First-principles data

Q: What does r2SCAN+rVV10 give for Ra3SiO (Pnma)?
A: The volume is 33.5 Å³ per atom.

Q: What does r2SCAN+D4, for the best-conducting or the mean polarisation give for Bi2Ti2S5 (P-3m1)?
A: The energy of the lowest plasmon for the best-conducting or the mean polarisation is 7.27 eV.

Measurements on WO2 (P21/c) find a cohesive energy of 6.63 eV per atom (atomization enthalpy at 298 K, from measured heats, thermochemical cycle). Measurements on WO2 (δ, P21/c) find a density of 10.82 g/cm³ (theoretical (X-ray) density).
Q: What does r²SCAN give for tungsten(IV) oxide (I4_1/amd)?
A: The density is 11.13 g/cm³, the cohesive energy is 6.43 eV/atom and the states at Fermi level is 0.282 per eV per atom.

Task: estimate the r²SCAN result for TcCdB4 (Pbam).
Answer: net moment 0.00 μB per atom

Task: estimate the r²SCAN result for MgMn2As2 (P-3m1).
Answer: largest atomic moment 4.00 μB

Task: estimate the r²SCAN result for Ca2ZrTiO6 (R3).
Answer: highest vibration at Γ, without the longitudinal shift 676 cm⁻¹, scattering efficiency of the strongest Raman line between 120 and 400 cm⁻¹ 71.8 10⁻⁹ per cm and steradian, scattering efficiency of all the Raman lines between 120 and 400 cm⁻¹, longitudinal ones aside 323.2 10⁻⁹ per cm and steradian and share of the strongest Raman line between 120 and 400 cm⁻¹ in the spectrum's area 11 %

Task: estimate the r2SCAN+rVV10 result for BaPb3S4 (I4/mmm).
Answer: net moment 0.00 μB per atom

Task: estimate the HSE result for wurtz-kesterite Ag2ZnSiS4.
Answer: net moment 0.00 μB per atom

Task: estimate the r2SCAN+rVV10 result for Ra2SrI6 (Immm).
Answer: density 5.09 g/cm³, energy above competing phases 50 meV/atom and cohesive energy 3.53 eV/atom

Q: What does HSE06 with spin-orbit coupling give for caesium tetraiodomercurate (P2_1/m)?
A: The excess of the least direct gap over the band gap by HSE06 with spin-orbit coupling is 0.00 eV and the narrowing of HSE06's band gap by spin-orbit coupling is 0.21 eV.

Q: What does r2SCAN+rVV10 give for RhSbS (P2_13)?
A: The energy of formation is -0.69 eV per atom.

Task: estimate the GGA-PBEsol result for Nb6GaTe (Pm-3).
Answer: energy of formation -0.25 eV per atom

Q: What does GGA-PBE give for Th3Pd3Hg (R-3)?
A: The volume is 24.2 Å³ per atom.

Q: What does DD-r2SCANH with spin-orbit coupling give for GaTeCl (Pnnm)?
A: The calculated band gap is 3.43 eV.

Task: estimate the r2SCAN+rVV10 result for Rb2TeSe2 (Cmc21).
Answer: density-of-states mass of the electrons 1.55 mₑ, electron mass in the lightest direction 0.28 mₑ, electron mass in the heaviest direction 24.99 mₑ, electrons' distance to the next band at their edge 0.39 eV, density-of-states mass of the holes 1.96 mₑ and hole mass in the lightest direction 1.00 mₑ

Experiment gives RbGeBr3 (Pna21) a volume of 34.80 Å³/atom (diffraction).
Q: What does r2SCAN+rVV10 give for rubidium germanium tribromide (R3c)?
A: The volume is 33.5 Å³ per atom.

Task: estimate the GGA-PBEsol result for HfRh2Pd (P4/mmm).
Answer: energy of formation -0.76 eV per atom

Task: estimate the r²SCAN result for AgZnAlO3 (R3m).
Answer: energy of formation -1.94 eV per atom

Q: What does GGA-PBEsol give for α-TiAu?
A: The resistivity at 300 K is 15.4 μΩ cm.

Q: What does DD-r2SCANH give for orthorhombic perovskite potassium calcium trifluoride?
A: The excess of the least direct gap over the band gap by DD-r2SCANH is 0.02 eV.

Q: What does r2SCAN+rVV10 give for La5B2N6 (C2/m)?
A: The energy of formation is -1.60 eV per atom.

Task: estimate the r2SCAN, for the best-conducting or the mean polarisation result for LiCaAu2 (Fm-3m) (remark: above a zero of ε1 at 1.39 eV that is too damped to count).
Answer: energy of the lowest plasmon for the best-conducting or the mean polarisation 11.20 eV

Q: What does GGA-PBEsol give for BaPdH3 (Pm-3m)?
A: The density is 6.77 g/cm³ and the states at Fermi level is 0.15 per eV per atom.

Task: estimate the r²SCAN result for LiCdSb3O6 (R3).
Answer: net moment 0.00 μB per atom